Calculated properties

Q: What does PW91 give for hexagonal Ta₅Si₃?
A: The density of states within about 0.4 eV of the Fermi level is 0.634 states/eV per atom.

Q: What does DFT-PBEsol give for GaCuInO4 (R3m) (at 7.5 GPa)?
A: The magnetic moment is 0.14 μB/atom.

Q: What does DFT-PBEsol give for SnSrTi2O6 (Fm-3m)?
A: The lowest optical phonon at the zone centre (negative if imaginary) is -153.0 cm⁻¹, the mean electronic relative permittivity is 7.940, the long-wavelength refractive index (mean over directions) is 2.818 and the birefringence (extraordinary less ordinary index) is 0.000.

Q: What does DFT-r2SCAN give for Mn₆AlIn (Pm3̄)?
A: The density of states within about 0.2 eV of the Fermi level is 1.034 states/eV per atom, the spin polarisation near the Fermi level is -16.62 % and the largest spin moment on one atom is 2.811 μB.

Q: What does PET-OMat-S (machine-learned potential) give for an isolated sheet of WMoS₂Te₂?
A: The formation energy is -0.46 eV/atom.

Q: What does PET-OMat-S (machine-learned potential) give for Ni₂GeSi (Pmc2₁)?
A: The formation energy is -0.36 eV/atom.

Q: What does DFT (LDA) give for a sheet of TiSnSe4 (-0.75% biaxial strain in its plane)?
A: The lowest optical phonon at the zone centre (negative if imaginary) is 20.03 cm⁻¹.

Q: What does DFT (LDA) give for Pb₈SeTe₇ (C2/m) (+1.6% uniaxial strain along [010], other dimensions held)?
A: The hole mass (harmonic mean over directions) is 0.080 m_e, the energy relative to the unstrained cell is 2.191 meV/atom and the uniaxial stress, positive in tension is 1.376 GPa.

Q: What does DFT-PBE give for Ba2TiVS6 (P-3m1) (+1.5% biaxial strain in the (0001) plane) (remark: doubtful)?
A: The density of states within about 0.2 eV of the Fermi level is 0.332 states/eV per atom.

Q: What does vdW-DF-C09 give for PbSi₂CGe₂ (P3m1) (-1.6% biaxial strain in the (0001) plane)?
A: The density of states within about 0.2 eV of the Fermi level is 0.282 states/eV per atom.

Q: What does DFT-PBEsol give for IrSi (F4̄3m) (at 12 GPa)?
A: The volume is 17.4 Å³/atom.
Experimentally, IrSi (Pnma) at ambient pressure has a volume of 13.99 Å³/atom (diffraction).

Task: estimate the DFT-PBE result for MnHg₂Ga₂ (Fmmm) (on the lattice of MnHg2Sn2).
Answer: density of states within about 0.2 eV of the Fermi level 0.425 states/eV per atom, spin polarisation near the Fermi level -48.59 % and largest spin moment on one atom 1.872 μB

Q: What does vdW-DF2 give for Ir₇Ge₂Si₂ (P3m1)?
A: The density of states within about 0.4 eV of the Fermi level is 0.515 states/eV per atom.

Q: What does DFT-r2SCAN give for β-tridymite SiO2 (P63/mmc) (-1.2% uniaxial strain along [11-20])?
A: The volume is 16.8 Å³/atom.
As measured, unstrained SiO2 (P63/mmc) has a volume of 15.23 Å³/atom (diffraction).

Q: What does DFT-PBEsol give for Co₃GeSi₂ (Cmmm) (-1% biaxial strain in the (010) plane)?
A: The density of states within about 0.2 eV of the Fermi level is 0.820 states/eV per atom, the spin polarisation near the Fermi level is -41.30 %, the largest spin moment on one atom is 0.464 μB, the energy relative to the unstrained cell is 1.562 meV/atom and the mean in-plane stress, positive in tension is -2.312 GPa.

Task: estimate the DFT-PBE result for Y₄PO₄Cl (C2/m).
Answer: formation energy -2.96 eV/atom

Task: estimate the DFT-PBEsol result for YAlO₃ (R3̄c) (+1.5% uniaxial strain along [0001], other dimensions held).
Answer: mean distance to the nearest neighbour 1.963 Å, shortest distance from Y to its first shell of neighbours 2.230 Å and longest distance from Y to its first shell of neighbours 2.230 Å

Q: What does PET-MAD-S 1.6 (machine-learned potential) give for Sr₂In₂AlPb (P3m1) (+2.4% uniaxial strain along [1-100]) (remark: doubtful: it relaxed to a cell whose proportions differ from the given one's by over 8%)?
A: The volume is 30.6 Å³/atom.

Q: What does HSEsol give for SnO₂ (C222₁)?
A: The computed smallest direct gap is 3.680 eV.
Experiment gives SnO2 (tetragonal, P42/mnm) a band gap of 3.6 eV.

Task: estimate the DFT-r2SCAN result for MgZnO2 (P4/mmm).
Answer: volume 9.5 Å³/atom

Q: What does DFT-PBEsol give for WTeReO₉ (P3m1)?
A: The formation energy is -1.50 eV/atom.

Q: What does DFT (LDA) give for α-Si₃N₄ (+2.4% biaxial strain in the (0001) plane, other dimensions held) (remark: doubtful)?
A: The hole mass (harmonic mean over directions) is 1.299 m_e and the energy relative to the unstrained cell is 20.02 meV/atom.

Q: What does EAM (force field) give for B2 PtAl (Pm-3m)?
A: The volume is 15.4 Å³/atom.

Q: What does DFT-PBEsol give for an isolated sheet of Ti₂Sn₂S₇Se (+1.6% uniaxial strain along a shortest lattice vector)?
A: The lattice constant a is 6.367 Å, the lattice constant b is 6.927 Å, the mean distance to the nearest neighbour is 2.459 Å, the height between the outermost atoms is 3.024 Å, the shortest distance from Ti to its first shell of neighbours is 2.370 Å and the longest distance from Ti to its first shell of neighbours is 2.633 Å.